Simulation summary

We ran r2SCAN+rVV10 on SiP (R-3m) and found that its theoretical Eg is 0.69 eV. In the lab, SiP (Cmc21) shows a band gap of 1.71 eV.
When NbMnFeSn (F-43m) is calculated with HSE06, the theoretical Eg is 0.00 eV.
We ran r2SCAN+rVV10 on Cs3KZn2Br8 (P-3m1) and found that its theoretical Eg is 4.47 eV.
We ran r²SCAN on Ca₂RuRhSi₂ (P4̄m2, #115) and found that its theoretical Eg is 0.00 eV.
We ran HSE06 on RbNTeO₃F₄ (P1̄, #2) and found that its theoretical Eg is 5.42 eV.
We ran r²SCAN on Y₂AgGe₃ (Fmmm, #69) and found that its theoretical Eg is 0.00 eV.
We ran r2SCAN+rVV10 on Rb₈IBr₄Cl₃ (R3̄m, #166) and found that its theoretical Eg is 4.70 eV.
When BiInTa₂O₈ (P1̄, #2) is calculated with r²SCAN, the theoretical Eg is 3.61 eV.
When Ba₃Pd₄Bi₂ (C2/m, #12) is calculated with HSE06, the theoretical Eg is 0.00 eV.
We ran HSE06 on SiO₂ (P1̄, #2) and found that its theoretical Eg is 7.67 eV. Experiment gives SiO2 (α-quartz, P3121) a band gap of 8.9 eV.
We ran HSE06 on MnFe₂GeH (P4/mmm, #123) and found that its theoretical Eg is 0.00 eV.
When Cs₃Na₂I₅ (Immm, #71) is calculated with HSE06, the theoretical Eg is 4.74 eV.
We ran r²SCAN on ZrCu₆Ga₆ (Immm, #71) and found that its theoretical Eg is 0.00 eV.
We ran HSE06 on ZnSb₂H₄F₁₆ (P1̄, #2) and found that its theoretical Eg is 7.17 eV.
When MgTiN₂ (I4₁/amd, #141) is calculated with GW (G0W0@HSE06), the theoretical Eg is 0.94 eV.
When La₄AgN₂ (Cmcm, #63) is calculated with r²SCAN, the theoretical Eg is 0.00 eV.